Computed values

- Mo11 W1 in Immm, No. 71, shear strain of +5.4% between the [001] and [010] directions: DFT-r2SCAN DOS near EF (about ±0.4 eV) 0.588 states/eV per atom, energy relative to the unstrained structure 16.32 meV atom⁻¹, shear stress 6.116 GPa
- In2 S1 Se1 in P-6m2, No. 187, (0001) plane strained biaxially by -1%: DFT (LDA) V/N 26.0 Å³ per atom
- Sb3 Se8 V1 in R-3m, No. 166: r²SCAN+rVV10 magnetization M 0.16 μ_B/atom
- TaRuCo2 in I4/mmm, -0.8% biaxial strain in the (001) plane: DFT-PBEsol V/N 12.5 Å³ per atom
- tetragonal SrTiO3 in I4/mcm, -3% biaxial strain in the (001) plane, other dimensions held: DFT (LDA) energy relative to the unstrained structure 31.46 meV atom⁻¹, average in-plane normal stress (+ tensile, − compressive) -15.63 GPa
- Li9Mg2CdO3 in P-3m1: DFT-PBEsol V/N 13.3 Å³ per atom
- N2 Ni1 O1 Sr3 in P4/mmm, No. 123, (001) plane strained biaxially by +1.5%: M06-SX magnetization M 0.00 μ_B/atom
- Mn3Co2PtNi2 in Fmm2, +2.4% biaxial strain in the (001) plane, other dimensions held: HSEsol calculated band gap Eg 0.00 eV
- Al1 Ba1 O6 Ti2 in Cm, No. 8, uniaxial strain ε = -1% along [001]: MACE-MPA-0 (machine-learned potential) V/N 11.4 Å³ per atom
- C1 Cr2 In2 in P63/mmc, No. 194: DFT-PBEsol DOS near EF (about ±0.2 eV) 0.776 states/eV per atom, spin polarisation of the electronic states near the Fermi level -6.70 %, max. atomic spin moment ms 0.254 μ_B
- C15 ZrCr2: DFT-PBEsol DOS near EF (about ±0.2 eV) 0.670 states/eV per atom
- Ge4 S1 Sn1 Te4 in R-3m, No. 166: DFT-r2SCAN V/N 26.1 Å³ per atom
- F2 Ge1 H3 N1 O1 S1 in P-1, No. 2, at p = 0.5 GPa: HSE06+BSE Eb^exc of the direct-exciton ground state 2.381 eV, lowest optically allowed excitonic transition energy 4.843 eV, refractive index at λ = 589 nm from the Bethe–Salpeter equation 1.677
- Te2 Tl1 in C2/m, No. 12: WC DOS near EF (about ±0.2 eV) 0.188 states/eV per atom
- Au2 In1 Sb1 in P4/mmm, No. 123, uniaxial strain ε = -0.5% along [100]: DFT (LDA) V/N 22.0 Å³ per atom
- Bi1 Sb1 Se2 Te1 in R-3m, No. 166: PET-OMat-S+D3(BJ) (machine-learned potential) heat of formation -0.25 eV atom⁻¹
- Cu1 Mo14 Nb1 in Cmmm, No. 65, at p = 4 GPa: DFT-PBEsol DOS near EF (about ±0.4 eV) 0.676 states/eV per atom
- As1 Hf4 P1 Sb2 in P-3m1, No. 164: OFR2 calculated band gap Eg 0.00 eV
- In2SSe2 in Cc: DFT-PBEsol orientationally averaged effective hole mass (harmonic average) 0.393 m_e, Voigt–Reuss–Hill shear modulus 13.69 GPa, modulus of elasticity (Hill average) 34.41 GPa, νH 0.257, aggregate compressional wave velocity VP 2.895 km s⁻¹
- Ni1 Pt2 Si3 in R3m, No. 160, (11-20) plane strained biaxially by -3%: HISS calculated band gap Eg 0.00 eV
- C1 Cl1 La1 N2 in P21/m, No. 11, (001) plane strained biaxially by -2.4%: DFT-PBEsol V/N 15.1 Å³ per atom [expt.: unstrained C1 Cl1 La1 N2 (P21/m): volume 15.92 Å³/atom (diffraction)]
- Bi2 Fe1 Nb6 in P-62m, No. 189: DFT-r2SCAN a 7.524 angstrom, c-axis length 3.473 angstrom, density 10.05 g/cm3, average nearest-neighbor distance 2.705 angstrom, maximum distance from Nb to its first-shell neighbors 3.473 angstrom
- Zn2GeO4 in R-3, -1% uniaxial strain along [0001]: DFT-r2SCAN V/N 13.2 Å³ per atom [expt.: unstrained Zn2GeO4 (R-3): volume 13.41 Å³/atom (diffraction)]
- Mo1 Ta1 V1 in Imma, No. 74, shear strain of +2.4% between the [010] and [001] directions: MACE-MPA-0 (machine-learned potential) energy relative to the unstrained structure 2.565 meV atom⁻¹, shear stress 2.151 GPa